Simulation summary

cubic Ca8Pd [Fm-3m] by DFT-r2SCAN -> energy of formation -0.17 eV/atom
trigonal LiCaPO4 [P31c] by DFT-PBEsol -> energy of formation -2.77 eV/atom
hexagonal NaBaBi [P-62m] by r2SCAN+rVV10 -> energy of formation -0.97 eV/atom
NaLiCl2 [P3m1] by DFT-r2SCAN -> energy of formation -2.03 eV/atom
Fe5F18 [P-31m] by r2SCAN+U -> energy of formation -2.26 eV/atom
orthorhombic Pb3La2Sn3S12 [Pmc21] by r2SCAN+rVV10 -> energy of formation -1.08 eV/atom
MoSe2 [P63/mmc] by HSE06+D3 -> energy of formation -0.76 eV/atom; vs measured: formation enthalpy -234.2 kJ/mol (powder, 298.15 K, fluorine-combustion calorimetry)
ThHO [F-43m] by DFT-r2SCAN -> energy of formation -2.22 eV/atom
orthorhombic Sr2Pd2Al [Immm] by DFT-r2SCAN -> energy of formation -0.68 eV/atom
cubic Ni2BeSi [Fm-3m] by DFT-r2SCAN -> energy of formation -0.52 eV/atom
tetragonal WMo2O6 [P42/mnm] by r2SCAN+U -> energy of formation -2.10 eV/atom
hexagonal ScMgB4 [P6/mmm] by DFT-r2SCAN -> energy of formation -0.55 eV/atom
monoclinic Cu2CdSiSe2S2 [C2] by DFT-r2SCAN -> energy of formation -0.56 eV/atom
ReMn2B [Cmcm] by DFT-r2SCAN -> energy of formation -0.25 eV/atom
C14 Laves phase ThTc2, spin polarisation off by DFT-r2SCAN -> energy of formation -0.13 eV/atom
trigonal LiHf4Al4C7 [P-3m1] by DFT-r2SCAN -> energy of formation -0.64 eV/atom
orthorhombic ordered Sc0.5Al0.5N [Pmc21] by DFT-r2SCAN -> energy of formation -1.71 eV/atom
cubic Cu6GeAs [Fm-3m] by DFT (LDA) -> energy of formation 0.02 eV/atom
orthorhombic YBeGe2 [Cmcm] by r2SCAN+rVV10 -> energy of formation -0.47 eV/atom
triclinic Rb2Sn4TeCl8 [P-1] by HSEsol -> energy of formation -1.20 eV/atom
Sm2BeO4 [Pna21] by DFT-PBEsol -> energy of formation -3.26 eV/atom
Ag2BeSnTe4 [I-4] by DFT-r2SCAN -> energy of formation -0.24 eV/atom
hexagonal MoTe2 by vdW-DF-cx -> energy of formation -0.27 eV/atom; vs measured: MoTe2 (P21/m): formation enthalpy -84 kJ/mol (powder, 298.15 K, quoted from O'Hare and Hope)
hexagonal Na3BO3 [P63/m] by DFT-r2SCAN -> energy of formation -2.11 eV/atom
hexagonal Ti2AlC [P63/mmc] by DFT-r2SCAN -> energy of formation -0.77 eV/atom
tetragonal MgAg2Sb [I4/mmm] by DFT-r2SCAN -> energy of formation -0.08 eV/atom
hexagonal Ni9In7Ga2 [P6/mmm] by DFT-r2SCAN -> energy of formation -0.23 eV/atom
tetragonal Zn2PdO3 [P-4m2] by DFT-r2SCAN -> energy of formation -1.26 eV/atom
rhombohedral Hf2ZrN4 [R-3m] by DFT-HSE06 -> energy of formation -1.65 eV/atom
rhombohedral Zr2BS [R-3m] by DFT-r2SCAN -> energy of formation -1.36 eV/atom
tetragonal Y5Cu2Bi [I4/mcm] by DFT-r2SCAN -> energy of formation -0.41 eV/atom
LiMoN2 [P63/mmc] by DFT-r2SCAN -> energy of formation -0.65 eV/atom; vs measured: LiMoN2 (R3): formation enthalpy -390 kJ/mol (high-temperature calorimetry)